Calculated properties

Crystal & Symmetry & Functional & Volume per atom [Å³ per atom] & measured \\
\hline
lithium selenogallate (LiGaSe2) & #72 & HSE06+D3 & 23 & LiGaSe2 (Pna21): volume = 22.98 Å³/atom (diffraction) \\